Within PBEsol, NiNaF3 [Pm-3m] (remark: doubtful) is found to have a volume of 11.7 Å³/atom. In the lab, NiNaF3 (Pnma) shows a volume of 11.42 Å³/atom (293 K, diffraction).